1. BiI3 [Pnma]: HSE06 calculated Eg^dir 2.55 eV [lab value: BiI3 (R-3): smallest direct gap 1.96 eV (single crystal, spectroscopic ellipsometry)]
2. perovskite CaSnO₃: HSE06 calculated Eg^dir 4.29 eV